- (0 0 1) Ag5In4 surface (space group No. 2), 8.8 Å thick film: r²SCAN density of states within about 0.2 eV of the Fermi level 0.401 states/eV per atom
- LiO (space group P-6m2), (11-20) surface, 4.7 Å film: HSE06 theoretical smallest direct gap 3.443 eV [experimental value: bulk LiO (P63/mmc): optical gap 3.0 eV (powder, 295 K, UV/Vis diffuse reflectance)]
- Zr2CoGe (space group No. 26): HSE06 density of states within about 0.4 eV of the Fermi level 0.534 states/eV per atom
- InGaTe2 (space group No. 156): PBEsol+D3 theoretical band gap 0.27 eV
- (0 0 1) ZrTiSi surface (space group No. 139), 7.3 Å thick film: HSE06 work function 3.19 eV
- Nb2Ni2GeSi (space group No. 99), neutral vacancy on the Nb sublattice (next to 1 Ge, 4 Nb, 4 Ni and 4 Si), 24-atom simulation cell, with respect to the elemental phases: PBEsol formation energy 3.23 eV
- Pd3Te2 (space group No. 63): r²SCAN density of states within about 0.4 eV of the Fermi level 0.529 states/eV per atom
- In4AlAsSb4 (space group No. 44): HSE06 theoretical band gap 0.50 eV
- (1 0 0) AgZnPS4 surface (space group No. 82), 14.2 Å thick film: GAM theoretical smallest direct gap 2.709 eV [experimental value: bulk AgZnPS4 (Pna21): band gap 2.76 eV (powder, optical gap)]
- Ta4AlC3 MAX phase, Pb at the Al position, Pb doping level: 25%: HSE06 density of states within about 0.4 eV of the Fermi level 0.269 states/eV per atom
- α-TeVO4 (space group P21/c), (001) surface, 12.1 Å film: HSE06 ionization potential 6.60 eV
- Pt4Ni4Ga, (100)-oriented slab, ~8 Å thick, indexed on the ordered crystal's axes, outermost Ni replaced by Co: PBEsol density of states within about 0.2 eV of the Fermi level 1.285 states/eV per atom, spin polarisation near the Fermi level -57.63 %, largest spin moment on one atom 1.838 μB